Computed values

Q: What does r2SCAN give for strontium-site zirconium in cubic SrAg5 [F-43m] (1 in 4)?
A: The average DOS within approximately ±0.4 eV of the Fermi level is 0.441 states/eV per atom.

Q: What does r2SCAN give for the trigonal RbLiRhF6(11-20) surface [P312] (5.3 Å film)?
A: The highest spin magnetic moment among all atomic sites is 0.577 μ_B.

Q: What does r2SCAN give for orthorhombic PbZn3SSe3 [Pmm2]?
A: The V/N is 25.2 Å³ per atom.

Task: estimate the r2SCAN+D3(BJ) result for monoclinic HfSnPtS6 [Cm].
Answer: theoretical density 5.921 g cm⁻³, avg. NN distance r_NN 2.456 angstrom, unit-cell edge length a 13.38 angstrom, lattice constant b 3.603 angstrom, c 8.249 angstrom and cell angle beta (conventional cell) 105.0 °

Q: What does LDA give for the tetragonal LaNiGeN(100) surface [P4/nmm] (7.6 Å film)?
A: The WF is 3.17 eV.

Task: estimate the HSE06 result for double perovskite Cs2AgAuCl6 [I4/mmm].
Answer: V/N 31.9 Å³ per atom
In experiments on it, the volume is 29.98 Å³/atom (diffraction).

Q: What does PBE0 give for Y substituting for Ti in cubic SrTiO3 [Pm-3m] (1 in 8)?
A: The calculated energy gap between occupied and unoccupied states is 0.000 eV.

Q: What does MACE-MPA-0+D3(BJ) (machine-learned potential) give for tetragonal NaZnHgGaO4 [I-4]?
A: The V/N is 14.0 Å³ per atom.

Q: What does PBEsol give for the orthorhombic Ag2S(001) surface [P212121] (10.6 Å film)?
A: The calculated energy gap is 0.35 eV.
Experimentally, bulk Ag2S (low-temperature monoclinic, P21/c) has a band gap of 1.0 eV (298 K).

Q: What does HSE06 give for rhombohedral Hf3Cu2Al7 [R-3m]?
A: The average DOS within approximately ±0.4 eV of the Fermi level is 0.284 states/eV per atom.

Q: What does PBEsol give for monoclinic Cs2Rb2AgAuP2 [C2]?
A: The longitudinal sound velocity v_l (polycrystalline) is 2.461 km s⁻¹, the v_t (polycrystal) is 1.240 km s⁻¹ and the elastic-constant Debye temperature T_D is 130.7 K.

Task: estimate the r2SCAN result for the orthorhombic Ba2Cu3O5(100) surface [Cmmm] (4.0 Å film).
Answer: WF 3.91 eV

Task: estimate the PBEsol result for monoclinic BaLa2SnO6 [P21/c].
Answer: E_form -2.78 eV atom⁻¹

Q: What does TM give for the cubic Ni3Sb(111) surface [Pm-3m] (4.2 Å film)?
A: The WF is 4.61 eV.

Task: estimate the HISS result for the monoclinic VMo2(010) surface [P21/m] (10.9 Å film).
Answer: average DOS within approximately ±0.2 eV of the Fermi level 0.604 states/eV per atom

Q: What does HSE06 give for indium-site tantalum in cubic PdIn [Pm-3m] (1 in 16)?
A: The average DOS within approximately ±0.4 eV of the Fermi level is 0.347 states/eV per atom.

Task: estimate the r2SCAN result for indium-site tantalum in tetragonal CuInTe2 [I-42d] (1 in 8).
Answer: energy of substitution 2.09 eV

Q: What does PBEsol give for the hexagonal AmCl3(0001) surface [P63/m] (8.2 Å film) (remark: doubtful)?
A: The average DOS within approximately ±0.2 eV of the Fermi level is 1.747 states/eV per atom and the spin polarization near the Fermi level is 100 %.

Q: What does r2SCAN give for a (11-20) film of CdInSbSe (about 9 Å thick (on the ordered crystal's own axes), with Bi for the outermost Sb)?
A: The EA is 3.60 eV.

Q: What does MVS give for ruthenium-site vanadium in FeSi-type RuSi [P213] (1 in 16)?
A: The calculated energy gap between occupied and unoccupied states is 0.050 eV.

Task: estimate the r2SCAN+D3(BJ) result for a sheet of monoclinic In2Sb4Te9 [Cm] (1 layer).
Answer: E_form -0.15 eV atom⁻¹

Q: What does r2SCAN+rVV10 give for tellurium-site sulfur in wurtzite CdTe [P63mc] (1 in 18)?
A: The energy of substitution is -0.46 eV.

Q: What does PBEsol give for iridium-site silver in cubic Ti2CrIr [Fm-3m] (1 in 8)?
A: The unit-cell edge length a is 6.076 angstrom, the mean dopant-site bond length (CN = 8) is 2.693 angstrom and the relative change in volume per atom is 0.704 %.

Task: estimate the PBEsol result for a (001) film of YZn3 (about 10 Å thick, with Hg for the outermost Zn).
Answer: average DOS within approximately ±0.2 eV of the Fermi level 0.561 states/eV per atom